Simulation summary

compound, space group, experiment, functional, remark, heat of formation [eV per atom]
CdAsS2Br, C2/m, -, PET-OMat-S+D3(BJ) (machine-learned potential), -, -0.56
InN₂Ti₄Zn, "P6̄m2, #187", -, SevenNet-0 (machine-learned potential), -, -1.14
In₃Ni₂, "P3̄m1, #164", "formation enthalpy -103.6 kJ/mol (298.15 K, experimental value quoted from Schmid)", vdW-DF2, -, -0.03
CaO₈Zn₇, "P3m1, #156", -, GGA-PBEsol, -, -1.63
Ba₃O₈Ta₂, "R3̄m, #166", -, r²SCAN+D3(BJ), doubtful: it includes the strain energy of another functional's geometry, -3.26
LuCN2F, Cmcm, -, r²SCAN, -, -1.86
GaHfNi₄, "Cmmm, #65", -, LDA, -, -0.48
Hf₂Si₂TaZr, "Fmm2, #42", -, PET-OMAD-S (machine-learned potential), -, -0.76
CaGaH₅, "F4̄3m, #216", -, RPA@r²SCAN, -, -0.10
L12 Fe3Pt, Pm-3m, -, GGA-PBEsol, -, -0.03
MgCu5, P6/mmm, -, r²SCAN, -, 0.00
SrAgZn2Si2, P-3m1, -, GGA-PBEsol, -, -0.15
Au₂GeSSe₂, "Imm2, #44", -, PET-MAD-S 1.6 (machine-learned potential), -, -0.05
SSe₃Sr₄, "R3̄m, #166", -, r²SCAN+D3(BJ), -, -2.45
AsCd₂Sb₃Sn₂, "C2, #5", -, GGA-PBEsol, -, -0.01
Cd₃MgSTe₃, "Pm, #6", -, optB88-vdW, -, -0.61
MgSn₂Y, "P4/mmm, #123", -, GGA-PBEsol, -, -0.57
Ba₃NP, "P6₃/mmc, #194", -, PET-OMAD-S+D3(BJ) (machine-learned potential), -, -0.82
Se₄Si₃, "C2/m, #12", -, r²SCAN, -, -0.04
PtAl4Si, P4/mmm, -, GGA-PBEsol, -, -0.46
F₅HfIn, "Imm2, #44", -, LDA, doubtful: it includes the strain energy of another functional's geometry, -3.25
As₄Hf₃Rh₄Ti, "P4̄3m, #215", -, HSE, -, -1.20
V6Mo3ZnW2, Immm, -, r²SCAN+SOC, -, -0.07
Al₂GeMgN₄, "Pm, #6", -, GGA-PBEsol, -, -1.04